{"compound": "CuFeH6K2", "space_group": "P4/mmm, No. 123", "method": "AM05", "volume [A^3/atom]": 10.9}
{"compound": "Ga2LuPd", "space_group": "Cmmm, No. 65", "method": "PBE", "volume [A^3/atom]": 19.2}
{"compound": "HfSnS2Se2", "space_group": "Pm", "system": "+1.6% biaxial strain in the (100) plane", "method": "PET-OMAD-S+D3(BJ) (machine-learned potential)", "volume [A^3/atom]": 22.6}
{"compound": "CSnVZr", "space_group": "Pmm2, No. 25", "method": "PET-MAD-S 1.6 (machine-learned potential)", "volume [A^3/atom]": 19.0}
{"compound": "SnGeO2", "space_group": "Cm", "method": "rev-vdW-DF2", "volume [A^3/atom]": 16.6}
{"compound": "MgSb2Sn", "space_group": "R3m, No. 160", "method": "PBE+D3(BJ)", "volume [A^3/atom]": 34.1}
{"compound": "Fe2Co2Pd3Ni", "space_group": "P2/m", "system": "+0.8% biaxial strain in the (001) plane", "method": "PW91", "volume [A^3/atom]": 13.2}
{"compound": "Bi2GeTe4", "space_group": "I-4m2, No. 119", "method": "PBE", "volume [A^3/atom]": 34.2, "expt.": "Bi2GeTe4 (R-3m): volume = 29.61 Å³/atom (diffraction)"}
{"compound": "Al5InN6", "space_group": "P3m1, No. 156", "method": "PET-MAD-S 1.6 (machine-learned potential)", "volume [A^3/atom]": 11.2}
{"compound": "Nb2O10TaV", "space_group": "Pm, No. 6", "system": "+1.5% [100] uniaxial strain", "method": "PBE+D3(BJ)", "volume [A^3/atom]": 12.4}
{"compound": "C2SiTi", "space_group": "P3m1, No. 156", "system": "-1.2% (0001) biaxial strain", "method": "LDA", "volume [A^3/atom]": 11.1}
{"compound": "AlN2Sc", "space_group": "Pna21, No. 33", "method": "MACE-MPA-0 (machine-learned potential)", "volume [A^3/atom]": 12.4}